First-principles data

Crystal & Symmetry & Case & Theory & Remark & Result & observed \\
\hline
Zr3MgN4 & I4/mmm & - & r²SCAN & - & density 6.29 g/cm3; energy relative to competing phases -14 meV per atom; crystal binding energy relative to isolated atoms 6.55 eV per atom; DOS at the Fermi level 0.19 per eV per atom & - \\
Mo2V4N7 & P63mc & - & r²SCAN & - & total magnetic moment per atom 0.00 Bohr magnetons per atom & - \\
aluminum orthoarsenate (AlAsO4) & I41md & (100) facet & r²SCAN+rVV10 & - & γ_surf 1.30 J/m² & - \\
ordered Mg0.25Zn0.75O & Pm-3m & - & HSE & - & theoretical minimum direct energy gap 4.26 eV; density 6.12 g/cm3; energy relative to competing phases 96 meV per atom & Mg0.25Zn0.75O (alloy, P63mc): band gap 3.83 eV (film, optical absorption) \\
Na6SeS5 & P321 & - & r²SCAN+rVV10 & - & density 2.39 g/cm3; energy relative to competing phases 4 meV per atom; crystal binding energy relative to isolated atoms 3.08 eV per atom & - \\
Mg2Zn16P6Se9 & F222 & - & r²SCAN+rVV10 & - & density 4.88 g/cm3; crystal binding energy relative to isolated atoms 2.91 eV per atom & - \\
YLiS2 & C2/m & - & DD-r²SCANH with spin-orbit coupling & - & DD-r²SCANH E_g(min. direct) − E_g(fundamental) 0.10 eV & - \\
Hf2TeSe3 & P-3m1 & - & r²SCAN+rVV10 & - & ΔH_f -1.39 eV per atom & - \\
elpasolite CrNaRb2F6 & - & - & r²SCAN+U & the magnetic order is undecided & ferromagnetic stabilization energy relative to the lowest competing magnetic order 0.0 meV per magnetic atom & - \\
HfCo2Ge & Cmcm & - & r²SCAN & - & density 10.83 g/cm3; energy relative to competing phases 47 meV per atom; crystal binding energy relative to isolated atoms 5.36 eV per atom & - \\
SnPdK2S4 & I4/mcm & (100) facet & r²SCAN+rVV10 & - & ionisation energy 5.70 eV & - \\
Cd3CaS4 & Pmn21 & - & r²SCAN+rVV10 & - & ΔH_f -1.12 eV per atom & - \\